Computed values

crystal	space group	method	remark	result	measured
MnSeO4·H2O	C2/c	r2SCAN+U	-	elastic constant (C11) 107 GPa; elastic constant (C12) 47.9 GPa; elastic constant (C13) 29.1 GPa; elastic constant (C22) 61.3 GPa; elastic constant (C23) 22.5 GPa; elastic constant (C33) 57.1 GPa	-
LaPuNBr₃	No. 12	r2SCAN+rVV10	-	mean Bader charge (La) 1.95 e; mean Bader charge (Pu) 1.80 e; mean Bader charge (N) -1.68 e; mean Bader charge (Br) -0.69 e	-
Sr2MgPuS5	Cmc21	r2SCAN	-	nearest neighbours (Mg–S) 2.38 Å; nearest neighbours (Pu–S) 2.67 Å; nearest neighbours (Sr–S) 2.95 Å	-
BaTm₂ZnO₅	No. 62	r2SCAN shifted to the HSE06 gap	4f levels left out	onset of direct absorption at 1 per μm 5.42 eV; theoretical onset above band gap 0.69 eV; onset of direct absorption at 10 per μm 6.09 eV; direct absorption at 589 nm 0.00 per μm; efficiency of an ideal solar cell 0.5 μm thick by direct absorption 0.0 %	-
Fe(SeO4)F	P-1	r2SCAN+U	-	bulk modulus 51 GPa	-
Ca2Zn3Al4Sn	P-4m2	r2SCAN	-	states at Fermi level with spin-orbit coupling 0.20 per eV per atom	-
C15 CaAl₂	No. 227	r2SCAN	-	shear modulus 45.4 GPa; Young's modulus 109 GPa; Poisson ratio 0.20; density 2.46 g/cm³; hydrostatic bulk modulus 60.8 GPa; universal anisotropy index 0.01	Young's modulus = 85.5 GPa (nanoindentation), density = 2.405 g/cm³ (X-ray density), bulk modulus = 47 GPa
CaPtAuAl₅	No. 44	r2SCAN	-	colour CIELAB (L*) 81; colour CIELAB (a*) -3; colour CIELAB (b*) -1; colour CIELAB (C*) 3	-
SrPdPtIn5	Imm2	r2SCAN	-	electrons per atom (filled shells, In 5p) 2.1; band centre from the Fermi level (filled shells, In 5p) -3.25 eV	-
LiSrPuBr₆	No. 163	r2SCAN+U	-	field gradient Vzz (Li) -0.01 ×10²¹ V/m²; field gradient's asymmetry (Li) 0.20; quadrupole coupling size (Li) 0.0099 MHz; highest NQR line (Li) 0.005 MHz; field gradient Vzz (Sr) -0.24 ×10²¹ V/m²; field gradient's asymmetry (Sr) 0.14	-
SrCu₂(TeO₃)₂Cl₂	No. 4	r2SCAN	-	gap slope with pressure -30.0 meV/GPa; theoretical gap slope with log volume 1.52 eV; theoretical least direct gap slope with log volume 1.80 eV; log moment slope with log volume 0.09; hydrostatic bulk modulus 50.6 GPa	-
Sr₂MnHfO₆	No. 12	r2SCAN+U	-	mean Bader charge (Sr) 1.62 e; mean Bader charge (Mn) 2.05 e; mean Bader charge (Hf) 2.64 e; mean Bader charge (O) -1.32 e	-